Sn6PdPt2 (P-3m1) by GGA-PBEsol → volume per atom 22 Å³ per atom
BiLaO3 (P2_1/c) by GGA-PBEsol (remark: without LO-TO splitting) → highest-frequency Γ mode without LO–TO splitting 528 cm-1
AgY4La (P4/mmm), (110) surface, 10.1 Å film by r²SCAN → mean nearest-neighbor separation 3.247 Å, distance between the top and bottom atomic planes of the slab 7.401 Å, smallest interatomic separation 3.007 Å
Ag5Se (P-62m), S_Se defect, 1 in 6 by r²SCAN → lattice parameter a 5.106 Å, c-axis lattice parameter 4.773 Å, average distance from the dopant site to its 12 nearest neighbors 2.932 Å, ΔV_atom/V_atom -0.585 %
H2InCl5 (P1) by rev-vdW-DF2 → lattice parameter a 5.152 Å, unit-cell parameter b 6.478 Å, c-axis lattice parameter 6.676 Å, crystallographic density Dx 2.571 g/cc, mean nearest-neighbor separation 1.778 Å, In–neighbour distance averaged over the 4 closest atoms 2.421 Å
CdPb3S2Se2 (R-3m), (11-20) surface, 6.2 Å film by HSE → calculated lowest direct band-gap energy E_dir 1.094 eV
Zn2Sn3MgO6 (Cm), V_Zn^0 defect (site 2 of 2), 24-atom cell, from the pure elements by DFT-LDA (remark: doubtful: it includes the strain energy of another functional's geometry) → energy of formation 4.5 eV
Pt2PdTe6 (P-31m) by GGA-PBEsol → formation energy -0.4 eV/atom
c-Hf3N4, Pd_Hf defect, 4.17% Pd by HSE (remark: doubtful: the moment doesn't fit the electron count, so bands are partly filled on this k-mesh) → calculated largest energy gap near the Fermi level 0.594 eV, calculated occupied-unoccupied gap 0.000 eV, cell spin magnetic moment 1.244 μ_B, largest on-site spin moment 0.459 μ_B; vs observed: undoped Hf3N4 (I-43d): band gap 1.8 eV (at an unstated temperature, by x-ray absorption and emission)
AlBNP (P3m1), Ge substituting for B, 1 in 9 by HSE → calculated largest energy gap near the Fermi level 1.942 eV, calculated occupied-unoccupied gap 0.000 eV
Mn2W (Fd-3m), Fe_Mn defect, 1 in 16 by r²SCAN → energy of substitution 0.2 eV
BiHgAs (P3m1), (11-20) surface, 6.1 Å film by r2SCAN+SOC (remark: doubtful: it includes the strain energy of another functional's geometry) → surface formation energy 0.3 J m⁻²